Calculated properties

Compound & Symmetry & System & Theory & Remark & Result & experimental value \\
\hline
Nowotny–Juza lithium zinc arsenide & - & -1% uniaxial strain parallel to [110] & PBEsol on HSE06 bands+SOC & - & electron mobility at 300 K (mean over directions) 364.9 cm²/(V s); electron mobility at 300 K (along the stress) 348.6 cm²/(V s); electron mobility at 300 K (across the stress, on average) 373.0 cm²/(V s); hole mobility at 300 K (mean over directions) 230.0 cm²/(V s); hole mobility at 300 K (along the stress) 336.0 cm²/(V s); hole mobility at 300 K (across the stress, on average) 177.0 cm²/(V s) & LiZnAs (F-43m): hole mobility = 30 cm²/(V s) (1e+17 carriers per cm³, 295 K, Hall mobility, Hall effect); unstrained LiZnAs (F-43m): electron mobility = 4.8 cm²/(V s) \\
Sc3AlN4 & C2/m & +0.75% biaxial strain in the (001) plane & PBEsol on HSE06 bands+SOC & - & electron mobility at 300 K (mean over directions) 540.3 cm²/(V s); electron mobility at 300 K (in the strained plane, on average) 679.7 cm²/(V s); electron mobility at 300 K (normal to the strained plane) 261.3 cm²/(V s); hole mobility at 300 K (mean over directions) 299.0 cm²/(V s); hole mobility at 300 K (in the strained plane, on average) 238.7 cm²/(V s); hole mobility at 300 K (normal to the strained plane) 419.8 cm²/(V s) & - \\
Ca$_2$PdH$_4$ & I4/mmm & - & PBEsol on HSE06 bands+SOC & doubtful & electron mobility at 300 K (mean over directions) 212.3 cm²/(V s); electron mobility at 300 K (in the basal plane) 313.1 cm²/(V s); electron mobility at 300 K (along c) 10.96 cm²/(V s); hole mobility at 300 K (mean over directions) 60.71 cm²/(V s); hole mobility at 300 K (in the basal plane) 91.06 cm²/(V s); hole mobility at 300 K (along c) 0.027 cm²/(V s) & - \\
ordered In$_{0.5}$Al$_{0.5}$P & P-4m2 & - & PBEsol on HSE06 bands+SOC & - & electron mobility at 300 K (mean over directions) 307.9 cm²/(V s); electron mobility at 300 K (in the basal plane) 246.9 cm²/(V s); electron mobility at 300 K (along c) 429.8 cm²/(V s); electron mobility at 300 K (in the strained plane, on average) 338.3 cm²/(V s); electron mobility at 300 K (normal to the strained plane) 246.9 cm²/(V s); hole mobility at 300 K (mean over directions) 193.2 cm²/(V s) & In0.5Al0.5P (alloy, F-43m): electron mobility = 400 cm²/(V s) (1e+17 carriers per cm³, 300 K, n-type, Se-doped) \\
ordered Ga$_{0.5}$Al$_{0.5}$N & Pmmn & biaxially strained by -3% in the (100) plane & PBEsol on HSE06 bands+SOC & - & electron mobility at 300 K (mean over directions) 574.5 cm²/(V s); electron mobility at 300 K (in the strained plane, on average) 532.0 cm²/(V s); electron mobility at 300 K (normal to the strained plane) 659.6 cm²/(V s); hole mobility at 300 K (mean over directions) 76.94 cm²/(V s); hole mobility at 300 K (in the strained plane, on average) 106.7 cm²/(V s); hole mobility at 300 K (normal to the strained plane) 17.34 cm²/(V s) & Ga0.5Al0.5N (alloy, P63mc): electron mobility = 33.6 cm²/(V s) (film, doped, 1.4e+18 carriers per cm³, 295 K, Hall mobility, van der Pauw Hall effect); Ga0.5Al0.5N (alloy, wurtzite, P63mc): hole mobility = 2.7 cm²/(V s) (film, 2.2e+17 carriers per cm³, p-type, Mg-doped, on AlN/sapphire template) \\
GaAl3Sb4 & P-43m & - & PBEsol on HSE06 bands+SOC & - & electron mobility at 300 K (mean over directions) 4420 cm²/(V s); hole mobility at 300 K (mean over directions) 545.3 cm²/(V s) & - \\
Sc3InN4 & C2/m & - & PBEsol on HSE06 bands+SOC & - & electron mobility at 300 K (mean over directions) 300.4 cm²/(V s); hole mobility at 300 K (mean over directions) 89.72 cm²/(V s) & - \\
GaScIn$_2$N$_4$ & Cm & - & PBEsol on HSE06 bands+SOC & - & electron mobility at 300 K (mean over directions) 929.7 cm²/(V s); hole mobility at 300 K (mean over directions) 106.2 cm²/(V s) & - \\
ordered Mg$_{0.5}$Zn$_{0.5}$S & P3m1 & biaxially strained by +2.4% in the (0001) plane & PBEsol on HSE06 bands+SOC & - & electron mobility at 300 K (mean over directions) 238.5 cm²/(V s); electron mobility at 300 K (in the strained plane, on average) 255.6 cm²/(V s); electron mobility at 300 K (normal to the strained plane) 204.4 cm²/(V s); hole mobility at 300 K (mean over directions) 26.99 cm²/(V s); hole mobility at 300 K (in the strained plane, on average) 15.53 cm²/(V s); hole mobility at 300 K (normal to the strained plane) 49.92 cm²/(V s) & - \\
MgCdZnO$_3$ & P3m1 & -0.75% uniaxial strain parallel to [1-100] & PBEsol on HSE06 bands+SOC & - & electron mobility at 300 K (mean over directions) 198.0 cm²/(V s); electron mobility at 300 K (along the stress) 173.7 cm²/(V s); electron mobility at 300 K (across the stress, on average) 210.1 cm²/(V s) & - \\
Al$_2$BPAs$_2$ & P3m1 & biaxially strained by +0.5% in the (0001) plane & PBEsol on HSE06 bands+SOC & - & electron mobility at 300 K (mean over directions) 693.4 cm²/(V s); electron mobility at 300 K (in the strained plane, on average) 916.9 cm²/(V s); electron mobility at 300 K (normal to the strained plane) 246.3 cm²/(V s); hole mobility at 300 K (mean over directions) 339.8 cm²/(V s); hole mobility at 300 K (in the strained plane, on average) 436.0 cm²/(V s); hole mobility at 300 K (normal to the strained plane) 147.2 cm²/(V s) & - \\
zinc silicon nitride & I-42d & biaxially strained by -0.5% in the (001) plane & PBEsol on HSE06 bands+SOC & - & electron mobility at 300 K (mean over directions) 408.2 cm²/(V s); electron mobility at 300 K (in the strained plane, on average) 460.1 cm²/(V s); electron mobility at 300 K (normal to the strained plane) 304.3 cm²/(V s); hole mobility at 300 K (mean over directions) 43.16 cm²/(V s); hole mobility at 300 K (in the strained plane, on average) 43.98 cm²/(V s); hole mobility at 300 K (normal to the strained plane) 41.52 cm²/(V s) & - \\
ordered Sc$_{0.5}$Al$_{0.5}$N & C2/m & - & PBEsol on HSE06 bands+SOC & - & electron mobility at 300 K (mean over directions) 282.3 cm²/(V s); hole mobility at 300 K (mean over directions) 193.5 cm²/(V s) & - \\
ZnGeN2 & I-42d & +0.5% biaxial strain in the (001) plane & PBEsol on HSE06 bands+SOC & - & electron mobility at 300 K (mean over directions) 1112 cm²/(V s); electron mobility at 300 K (in the strained plane, on average) 1078 cm²/(V s); electron mobility at 300 K (normal to the strained plane) 1179 cm²/(V s); hole mobility at 300 K (mean over directions) 105.2 cm²/(V s); hole mobility at 300 K (in the strained plane, on average) 80.50 cm²/(V s); hole mobility at 300 K (normal to the strained plane) 154.6 cm²/(V s) & ZnGeN2 (phase not stated): electron mobility = 17 cm²/(V s) (298 K, Hall mobility, highest among MOCVD films on sapphire, unintentional n-type 2e18-2e19 cm-3) \\
InB$_3$N$_4$ & P-43m & biaxially strained by +1% in the (111) plane & PBEsol on HSE06 bands+SOC & - & electron mobility at 300 K (mean over directions) 65.42 cm²/(V s); electron mobility at 300 K (in the strained plane, on average) 62.80 cm²/(V s); electron mobility at 300 K (normal to the strained plane) 70.67 cm²/(V s) & - \\
zinc-blende beryllium selenide & F-43m & strained +3.38% in shear between [001] and [110] & PBEsol on HSE06 bands+SOC & - & electron mobility at 300 K (mean over directions) 462.0 cm²/(V s); hole mobility at 300 K (mean over directions) 349.1 cm²/(V s) & - \\
GaAl$_2$N$_3$ & Immm & biaxially strained by +0.75% in the (010) plane & PBEsol on HSE06 bands+SOC & - & electron mobility at 300 K (mean over directions) 453.7 cm²/(V s); electron mobility at 300 K (in the strained plane, on average) 404.8 cm²/(V s); electron mobility at 300 K (normal to the strained plane) 551.4 cm²/(V s); hole mobility at 300 K (mean over directions) 103.4 cm²/(V s); hole mobility at 300 K (in the strained plane, on average) 126.9 cm²/(V s); hole mobility at 300 K (normal to the strained plane) 56.50 cm²/(V s) & - \\
Al3P2Sb & I-4m2 & - & PBEsol on HSE06 bands+SOC & doubtful & electron mobility at 300 K (mean over directions) 374.5 cm²/(V s); electron mobility at 300 K (in the basal plane) 405.6 cm²/(V s); electron mobility at 300 K (along c) 312.2 cm²/(V s); electron mobility at 300 K (in the strained plane, on average) 405.6 cm²/(V s); electron mobility at 300 K (normal to the strained plane) 312.2 cm²/(V s); hole mobility at 300 K (mean over directions) 530.7 cm²/(V s) & - \\
GaBNAs & P-6m2 & - & PBEsol on HSE06 bands+SOC & - & electron mobility at 300 K (mean over directions) 1538 cm²/(V s); electron mobility at 300 K (in the basal plane) 2191 cm²/(V s); electron mobility at 300 K (along c) 231.5 cm²/(V s); hole mobility at 300 K (mean over directions) 721.1 cm²/(V s); hole mobility at 300 K (in the basal plane) 1033 cm²/(V s); hole mobility at 300 K (along c) 97.78 cm²/(V s) & - \\
wurtzite gallium monophosphide & P6$_3$mc & biaxially strained by +2.4% in the (10-10) plane & PBEsol on HSE06 bands+SOC & - & electron mobility at 300 K (mean over directions) 261.5 cm²/(V s); electron mobility at 300 K (in the strained plane, on average) 359.7 cm²/(V s); electron mobility at 300 K (normal to the strained plane) 65.11 cm²/(V s); hole mobility at 300 K (mean over directions) 382.5 cm²/(V s); hole mobility at 300 K (in the strained plane, on average) 180.9 cm²/(V s); hole mobility at 300 K (normal to the strained plane) 785.6 cm²/(V s) & unstrained GaP (F-43m): electron mobility = 160 cm²/(V s) (low-field); unstrained GaP (zincblende, F-43m): hole mobility = 150 cm²/(V s) (300 K) \\
wurtzite beryllium telluride & - & biaxially strained by +1.2% in the (0001) plane & PBEsol on HSE06 bands+SOC & doubtful & electron mobility at 300 K (mean over directions) 208.2 cm²/(V s); electron mobility at 300 K (in the strained plane, on average) 272.8 cm²/(V s); electron mobility at 300 K (normal to the strained plane) 78.82 cm²/(V s); hole mobility at 300 K (mean over directions) 527.6 cm²/(V s); hole mobility at 300 K (in the strained plane, on average) 626.8 cm²/(V s) & unstrained BeTe (zincblende, F-43m): hole mobility = 20 cm²/(V s) (298 K) \\
magnesium telluride & R-3m & - & PBEsol on HSE06 bands+SOC & - & electron mobility at 300 K (mean over directions) 104.4 cm²/(V s); electron mobility at 300 K (in the basal plane) 122.0 cm²/(V s); electron mobility at 300 K (along c) 69.30 cm²/(V s); hole mobility at 300 K (mean over directions) 70.85 cm²/(V s); hole mobility at 300 K (in the basal plane) 38.44 cm²/(V s); hole mobility at 300 K (along c) 135.7 cm²/(V s) & - \\
BaP$_3$ & C2/m & biaxially strained by +2% in the (100) plane & PBEsol on HSE06 bands+SOC & - & electron mobility at 300 K (mean over directions) 68.16 cm²/(V s); electron mobility at 300 K (in the strained plane, on average) 80.33 cm²/(V s); electron mobility at 300 K (normal to the strained plane) 43.81 cm²/(V s); hole mobility at 300 K (mean over directions) 32.96 cm²/(V s); hole mobility at 300 K (in the strained plane, on average) 37.37 cm²/(V s); hole mobility at 300 K (normal to the strained plane) 24.13 cm²/(V s) & - \\
chalcopyrite ZnSnP2 & I-42d & at 3 GPa & PBEsol on HSE06 bands+SOC & doubtful & electron mobility at 300 K (mean over directions) 233.3 cm²/(V s); electron mobility at 300 K (in the basal plane) 208.9 cm²/(V s); electron mobility at 300 K (along c) 281.9 cm²/(V s); hole mobility at 300 K (mean over directions) 291.5 cm²/(V s); hole mobility at 300 K (in the basal plane) 299.8 cm²/(V s); hole mobility at 300 K (along c) 274.8 cm²/(V s) & ZnSnP2 (chalcopyrite, I-42d) at ambient pressure: hole mobility = 55 cm²/(V s) \\
3R-molybdenum(IV) telluride & - & - & PBEsol on HSE06 bands+SOC & doubtful & electron mobility at 300 K (mean over directions) 89.24 cm²/(V s); electron mobility at 300 K (in the basal plane) 83.51 cm²/(V s); electron mobility at 300 K (along c) 100.7 cm²/(V s); hole mobility at 300 K (along c) 23.05 cm²/(V s) & - \\
ordered Mg$_{0.75}$Zn$_{0.25}$O & P4/mmm & -3% uniaxial strain parallel to [100] & PBEsol on HSE06 bands+SOC & - & electron mobility at 300 K (mean over directions) 246.1 cm²/(V s); electron mobility at 300 K (along the stress) 255.5 cm²/(V s); electron mobility at 300 K (across the stress, on average) 241.4 cm²/(V s) & - \\
ordered In$_{0.5}$Ga$_{0.5}$P & P3m1 & -0.75% uniaxial strain parallel to [1-100] & PBEsol on HSE06 bands+SOC & - & electron mobility at 300 K (mean over directions) 2264 cm²/(V s); electron mobility at 300 K (along the stress) 2475 cm²/(V s); electron mobility at 300 K (across the stress, on average) 2159 cm²/(V s); hole mobility at 300 K (mean over directions) 214.9 cm²/(V s); hole mobility at 300 K (along the stress) 392.1 cm²/(V s); hole mobility at 300 K (across the stress, on average) 126.3 cm²/(V s) & In0.5Ga0.5P (alloy, F-43m): electron mobility = 3000 cm²/(V s) (2e+15 carriers per cm³, 300 K, undoped, n-type), hole mobility = 40 cm²/(V s) (1e+18 carriers per cm³, 300 K, p-type, Zn-doped) \\
MgCaS$_2$ & R-3m & - & PBEsol on HSE06 bands+SOC & - & electron mobility at 300 K (mean over directions) 76.59 cm²/(V s); electron mobility at 300 K (in the basal plane) 77.18 cm²/(V s); electron mobility at 300 K (along c) 75.39 cm²/(V s); hole mobility at 300 K (mean over directions) 35.61 cm²/(V s); hole mobility at 300 K (in the basal plane) 22.71 cm²/(V s); hole mobility at 300 K (along c) 61.40 cm²/(V s) & - \\
PtS & P42/mmc & +2.25% shear strain between [001] and [100] & PBEsol on HSE06 bands+SOC & - & electron mobility at 300 K (mean over directions) 385.0 cm²/(V s) & - \\
NaSrAs & F-43m & - & PBEsol on HSE06 bands+SOC & - & electron mobility at 300 K (mean over directions) 284.5 cm²/(V s) & - \\
ScPdP & F-43m & - & PBEsol on HSE06 bands+SOC & - & electron mobility at 300 K (mean over directions) 60.87 cm²/(V s); hole mobility at 300 K (mean over directions) 710.7 cm²/(V s) & - \\
NaGeAs & R3m & - & PBEsol on HSE06 bands+SOC & - & electron mobility at 300 K (mean over directions) 249.9 cm²/(V s); electron mobility at 300 K (in the basal plane) 307.9 cm²/(V s); electron mobility at 300 K (along c) 134.0 cm²/(V s); hole mobility at 300 K (mean over directions) 64.65 cm²/(V s); hole mobility at 300 K (along c) 173.7 cm²/(V s) & - \\